Calculated properties

Q: What does PBE+D3(BJ) give for a 2D sheet of PbZnSe₂ [R3m, rhombohedral] (1-layer)?
A: The average nearest-neighbor distance is 2.593 angstrom, the geometric thickness (center to center of the outermost atoms) is 4.999 angstrom and the cell parameter a is 4.046 angstrom.

Q: What does DFT-PBEsol give for Sc2InN3 [Immm] (under +2.4% of biaxial strain in the (001) plane ({110} on the underlying cubic axes))?
A: The cell parameter a is 3.297 angstrom, the lattice parameter b is 4.648 angstrom and the length of lattice vector c is 9.459 angstrom.

Q: What does DFT-PBEsol give for Hf2ZrCN2 [I4mm]?
A: The formation enthalpy is -1.70 eV/atom.

Q: What does DFT-PBE give for the ZrTiO₄ (100) surface [Pmn2₁, orthorhombic] (5.8-Å-thick slab)?
A: The CBM depth below vacuum is 3.54 eV.

Q: What does DFT (LDA) give for the B2 NiAl (110) surface (10.0-Å-thick slab)?
A: The average nearest-neighbor distance is 2.418 angstrom, the height difference between the highest and lowest nuclei in the film is 8.185 angstrom and the shortest interatomic distance is 2.368 angstrom.

Q: What does DFT-PBEsol give for Zn₃CdTe₄ [P4̄3m, cubic]?
A: The cell volume per atom is 29.4 Å3/atom.

Task: estimate the DFT-r2SCAN result for cubic Rb₂TeBr₆.
Answer: cell parameter a 10.86 angstrom
In experiments on it, a = 10.713 Å (X-ray diffraction).

Q: What does DFT-PBEsol give for Hf2CoAuSn2 [R3m]?
A: The calculated lowest direct bandgap is 0.972 eV.

Task: estimate the HSE06@PBE result for the InGaS₂ (100) surface [Pmn2₁, orthorhombic] (3.8-Å-thick slab).
Answer: CBM depth below vacuum 4.20 eV

Task: estimate the DFT-PBEsol result for rock-salt CaS [Fm3̄m, cubic].
Answer: cell parameter a 5.632 angstrom
Experimentally, it has a = 5.695 Å (powder, 298 K).

Q: What does rev-vdW-DF2 give for the (11-20) surface of HfZrSe4 [R-3m] (7.4 Å film) (remark: doubtful)?
A: The electronic DOS in a window of about ±0.2 eV centered on the Fermi energy is 0.255 states/eV per atom.

Task: estimate the MACE-MPA-0 (machine-learned potential) result for Nb₂Si₃C₅ [R3m, rhombohedral].
Answer: formation enthalpy -0.01 eV/atom